Computed values

CoGe2Al6 (space group P-62m, #189) was studied in DFT-PBEsol (remark: without LO-TO splitting), where its highest zone-center phonon equals 345 cm-1.
KAg2BiCl6 (space group R-3) was studied in PET-MAD-S 1.6 (machine-learned potential), where its formation energy equals -1.19 eV/atom.
orthorhombic nickel monosilicide (space group Pnma, #62) was studied in MS2, where its density of states within about 0.2 eV of the Fermi level equals 0.247 states/eV per atom.
Within SOGGA, Hf2Al (space group P-62m, #189) is found to have a density of states within about 0.2 eV of the Fermi level of 0.648 states/eV per atom, a shear modulus (Hill average) of 72.13 GPa, a Young's modulus (Hill average) of 179.1 GPa, an elastic constant C11 of 191.5 GPa, an elastic constant C12 of 59.31 GPa and an elastic constant C13 of 83.02 GPa.
Within hybrid DFT (HSE06), CdSc2S4 (space group P-42m, #111) (on the lattice of CdAl2S4) is found to have a calculated smallest direct gap of 3.245 eV. As measured, unstrained CdSc2S4 (spinel, Fd-3m) has a band gap of 2.3 eV.
In4N3As (space group P3m1, #156) (-3.6% uniaxial strain along [0001], other dimensions held) was studied in DFT (r2SCAN) (remark: doubtful: the k-mesh, or the interpolation on it, may be too coarse), where its shortest distance from In to its first shell of neighbours equals 2.130 Å and its longest distance from In to its first shell of neighbours equals 2.200 Å.
Within DFT-PBEsol, IrPd2Al4 (space group Cmmm) (remark: without LO-TO splitting) is found to have a highest zone-center phonon of 360 cm-1.
AgSbF4 (space group P4/mmm, #123) was studied in DFT-PBEsol, where its elastic constant C33 equals 114.1 GPa, its elastic constant C44 equals 15.50 GPa, its Poisson's ratio (Hill average) equals 0.365, its longitudinal speed of sound in a polycrystal equals 4.485 km/s, its transverse speed of sound in a polycrystal equals 2.066 km/s and its elastic Debye temperature equals 285.1 K.
manganese diselenide (space group P6_3/mmc, #194) was studied in r2SCAN+rVV10 (remark: not the ground state), where its volume equals 21.2 Å³/atom. Experimentally, MnSe2 (Pa-3) has a volume of 22.02 Å³/atom (diffraction).
Sc2Ti3Ir (space group R-3m, #166) was studied in revTPSS, where its magnetic moment equals 0.55 μB/atom.
Al2BPAs2 (space group P3m1, #156) (-1% biaxial strain in the (0001) plane) was studied in DFT-PBEsol, where its energy relative to the unstrained cell equals 2.069 meV/atom and its mean in-plane stress, positive in tension equals -1.740 GPa.
Within rVV10, Zr2SSeTe2 (space group R3m, #160) is found to have a formation energy of -1.05 eV/atom.
Within r2SCAN+SOC, Pd2In3 (space group P-3m1, #164) is found to have a volume of 20.0 Å³/atom.
Within GW (G₀W₀@HSE06), CaCdBr2 (space group R-3m) is found to have a calculated smallest direct gap of 4.567 eV.
Within MACE-MPA-0 (machine-learned potential), ordered Mg0.5Hg0.5Te (space group C2/m, #12) is found to have a bulk modulus of 25 GPa.
Nb3In (space group P4/mmm) was studied in DFT (LDA), where its volume equals 18.1 Å³/atom. In experiments on Nb3In (Pm-3n), the volume is 18.64 Å³/atom (diffraction).